## molybdenum nitride Mo2N [I4_1/amd]
r²SCAN+rVV10 results
heat of formation: -0.37 eV per atom
experimental value: formation enthalpy -69.61 kJ/mol, or -0.2405 eV/atom (powder, 298 K, combustion calorimetry)

## B3LaNiO7 [Cmme]
r²SCANh results
heat of formation: -2.79 eV per atom

## Al3CuP2Se2 [P-4m2]
r2SCAN meta-GGA results
heat of formation: -0.74 eV per atom

## sodium lithium gold germanide NaLiAu2Ge2 [Pmn2_1]
r2SCAN meta-GGA results
heat of formation: -0.31 eV per atom

## scandium magnesium carbide Sc6Mg2C [Fm-3m]
DFT (PBEsol) results
heat of formation: -0.20 eV per atom

## sodium silver gadolinium bromide Na2AgGdBr6 [R-3]
r²SCAN+rVV10 results
heat of formation: -1.63 eV per atom

## Mg3In5 [I4/mmm]
r2SCAN meta-GGA results
heat of formation: -0.10 eV per atom

## silver palladium fluoride Ag2PdF4 [I4/mmm]
r²SCAN+rVV10 results
heat of formation: -1.25 eV per atom

## sodium neodymium selenide NaNd5Se8 [I-4]
r²SCAN+rVV10 results
heat of formation: -2.15 eV per atom

## CdPo [F-43m]
HSEsol results
heat of formation: -0.35 eV per atom

## HfTe5 [Cmcm]
vdW-DF3-opt2 results
heat of formation: -0.42 eV per atom

## InGaSnO5 [P2/m]
r²SCAN+rVV10 results
heat of formation: -1.98 eV per atom